When YOS (space group Cmce) is calculated with r2SCAN, the electron Frohlich coupling is 2.08, the electron polaron binding is 103 meV, the electron polaron mass is 1.2 m_e, the hole Frohlich coupling is 1.72, the hole polaron binding is 85 meV and the hole polaron mass is 0.92 m_e.

When LiV(PO4)F (space group P-1) is calculated with r²SCAN+U, the volume is 10.9 Å³/atom.

We ran r2SCAN on Ba2Zn2P2O (space group C2/m) and found that its strongest infrared line is 174 cm-1, its strongest infrared line's intensity is 1151 km/mol, its total infrared intensity is 4489 km/mol and its highest polar longitudinal frequency is 448 cm-1.

We ran r2SCAN on BaSrGe (space group Pnma) (remark: may be too low, without LO-TO splitting) and found that its highest phonon frequency is 156 cm-1.

We ran r2SCAN on Y2Ti4O11 (space group C2/c) and found that its highest mode slope is 5.1 cm-1/GPa, its highest mode Gruneisen parameter is 0.84 and its bulk modulus is 135 GPa.

We ran r²SCAN+rVV10 on indium(III) chloride (space group C2/m) (for T = 300 K) and found that its frequency below which heat is carried (50%) is 36 cm-1 and its frequency below which heat is carried (90%) is 108 cm-1.

We ran r²SCAN+rVV10 on MgAl2Te4 (space group I-42m) (for T = 300 K) and found that its frequency below which heat is carried in 100 nm grains (50%) is 54 cm-1 and its frequency below which heat is carried in 100 nm grains (90%) is 91 cm-1.

We ran r²SCAN+U on MgFeInO4 (space group Imma) and found that its rms displacement along one axis at 298 K (Mg) is 0.074 Å, its rms displacement along one axis at 298 K (Fe) is 0.063 Å, its rms displacement along one axis at 298 K (In) is 0.063 Å and its rms displacement along one axis at 298 K (O) is 0.073 Å.

We ran r²SCAN+rVV10 and r²SCAN on gallium(III) sulfide (space group Cm) and found that its largest longitudinal e is 0.36 C/m², its largest longitudinal d is 7.5 pC/N, its largest shear d is 14.8 pC/N, its size of hydrostatic d is 2.9 pC/N, its largest longitudinal g is 113 mV m/N and its largest thickness coupling k2 is 3.2 %.

We ran r2SCAN on Ba2CdReO6 (space group Fm-3m) and found that its net magnetic moment is 0.10 μB/atom. Measurements on Ba2CdReO6 (I4/m) find a saturation moment per atom of 0.021 μB (polycrystal, 2 K, magnetometry at 7 T).

We ran r²SCAN+U and HSE06 on InVSbO6 (space group C2/c) and found that its highest polar longitudinal frequency is 777 cm-1.

When holes in Zn2InAsO6 (space group C2/c) is calculated with HSE06+SOC, the Seebeck coefficient at 300 K (doping 1e+18 per cm³) is 653 μV/K, the Seebeck coefficient at 300 K (doping 1e+19 per cm³) is 457 μV/K, the Seebeck coefficient at 300 K (doping 1e+20 per cm³) is 280 μV/K and the Seebeck coefficient at 300 K (doping 1e+21 per cm³) is 164 μV/K.